DFT results

marcasite-type ruthenium diphosphide [No. 58] was studied in r2SCAN, where its volume equals 14.6 Å³/atom. As measured, it has a volume of 14.42 Å³/atom (diffraction). hexagonal rhenium diboride was studied in PBE0, where its volume equals 9.0 Å³/atom. In experiments on it, the volume is 9.08 Å³/atom (diffraction). CuPbAsS$_3$ [No. 31] was studied in AM05, where its volume equals 22.5 Å³/atom. Experiment gives it a volume of 22.44 Å³/atom (diffraction). alpha-TeO2 [P41212] was studied in PBE, where its volume equals 15.8 Å³/atom. When it is measured, the volume is 14.70 Å³/atom (diffraction).